DFT results

β-As2Te3 (space group R-3m) by rVV10 (remark: without LO-TO splitting) -> highest zone-center phonon 183 cm⁻¹; vs experiment: highest zone-centre phonon = 198.3 cm⁻¹ (powder, 295 K, Raman scattering)
Hf$_{3}$TaC$_{4}$ (space group Cmmm, No. 65) by HSE06 -> elastic Debye temperature 588.7 K
MgCd$_{5}$S$_{6}$ (space group Cm, No. 8) by r²SCAN -> shortest distance from Cd to its first shell of neighbours 2.538 Å, longest distance from Cd to its first shell of neighbours 2.552 Å
Mn$_{2}$CoGe (space group F$\bar{4}$3m, No. 216) by rSCAN (remark: doubtful: the run may have ended in a false, metastable or unconverged electronic or spin state) -> density of states within about 0.2 eV of the Fermi level 0.485 states/eV per atom, mean Fermi velocity 4.028 10⁵ m/s, spin polarisation near the Fermi level -23.47 %, largest spin moment on one atom 3.776 μB